DFT results

Compound	Space group	System	Theory	Result	experiment
orthorhombic Zn3Ba2Si	Fmmm, No. 69	-	r2SCAN	G 21 GPa; elastic modulus (E) 54 GPa	-
D019 Ir3Mo	-	(0001) surface	the study of adsorption in BEEF-vdW (on RPBE's structures)	BEEF-vdW ensemble uncertainty in the H adsorption energy 0.08 eV; σ(E_ads) of OH from the BEEF-vdW ensemble 0.19 eV; BEEF-vdW ensemble uncertainty in the adsorption energy difference between H and OH 0.22 eV	-
tetragonal Pt3LaAs	P4/nmm, No. 129	(100) surface	r²SCAN+rVV10	workfunction 4.04 eV	-
Ba6NiCu	P-31c	-	r2SCAN	ρ 3.90 g/cm^3; cohesion energy 2.56 eV per atom; N(EF) 0.69 per eV per atom	-
cubic CrMo24W7	Fm-3m, No. 225	-	r2SCAN	G 133 GPa; elastic modulus (E) 344 GPa	-
Ni3In	P63/mmc	-	r²SCAN+rVV10	enthalpy of formation -0.07 eV per atom	formation enthalpy -47.1 kJ/mol, or -0.122 eV per atom (at 298 K)
rutile SnO2	P42/mnm	(101) surface	r²SCAN+U	VBM depth below vacuum 7.49 eV	SnO2 (rutile, P42/mnm): ionisation energy 8.5 eV
orthorhombic ordered MgSe0.75S0.25	Pmm2, No. 25	-	the study of doping limits (r²SCAN+rVV10, against HSE06's band edges)	n-type dopability limit below the conduction-band minimum (CBM) -0.69 eV; E_pin(p-type) − E_VBM 0.33 eV; lesser of the p-type doping limit above EV and the n-type doping limit below EC -0.69 eV	-
SrAuCd	Pnma	neutral Sr vacancy, Sr-rich	r2SCAN	E_form 2.43 eV	-
monoclinic InCu2Se2S	C2/m, No. 12	-	HSE06	enthalpy of formation -0.42 eV per atom	-
rhombohedral AlPd	-	(11-20) surface	r²SCAN+rVV10	workfunction 4.68 eV	-
triclinic TiGe4O10	P-1, No. 2	-	r2SCAN	enthalpy of formation -2.10 eV per atom	-
monoclinic Al2Ge2O7	C2/c, No. 15	-	HSE06	calculated Eg^dir 5.62 eV; bandgap calculated with spin–orbit coupling (SOC) 5.62 eV	-
Cu2Al2Te3S	C2	-	r2SCAN	atomic volume 24.8 Å^3/atom	-
rhombohedral Rh12BaSi6	R-3m, No. 166	(10-11) surface	RPBE	H adsorption energy (RPBE) -0.37 eV; RPBE adsorption energy of CO -1.838 eV; energy of adsorption of H minus that of CO using the Hammer–Hansen–Nørskov revised PBE (RPBE) functional 1.47 eV	-
monoclinic ZnBaAs2O7	P2_1/c, No. 14	(100) surface	r2SCAN	surface energy σ 0.66 J/m^2	-